DFT results

Q: What does r2SCAN+rVV10 give for CaCu2S2 in P-3m1?
A: The volume per atom is 17 Å³ per atom.

Task: estimate the r2SCAN+D3(BJ)-ATM result for TaAu2 in P21/m.
Answer: volume per atom 17 Å³ per atom

Task: estimate the MS-B86bl result for Ni2CuIn in Fm-3m.
Answer: volume per atom 13 Å³ per atom

Task: estimate the AM05 result for rock-salt PbSe.
Answer: volume per atom 29 Å³ per atom
Measurements on it find a volume of 28.67 Å³/atom (298 K, diffraction).

Task: estimate the PBEsol result for Sr2PbS3 in P-3m1.
Answer: volume per atom 26 Å³ per atom

Q: What does r2SCAN+rVV10 give for Au2Ga2S3Se in P3m1 (at p = 3 GPa)?
A: The volume per atom is 22 Å³ per atom.

Q: What does PBEsol give for AgCuZn2 in Pmmn?
A: The volume per atom is 14 Å³ per atom.

Task: estimate the HSE06 result for NbIr3 in Pm-3m.
Answer: volume per atom 15 Å³ per atom
In experiments on it, the volume is 14.72 Å³/atom (diffraction).

Q: What does r²SCAN give for Ba3SrAg4Se6 in Cm?
A: The volume per atom is 28 Å³ per atom.

Q: What does BLYP give for YScP2 in P4/mmm?
A: The volume per atom is 22 Å³ per atom.

Task: estimate the PBEsol result for quaternary Heusler MnCoNiSn in F-43m.
Answer: volume per atom 13 Å³ per atom

Task: estimate the GFN1-xTB (tight binding) result for BeSe in P42/mnm (uniaxially strained by +1% along [001]).
Answer: volume per atom 18 Å³ per atom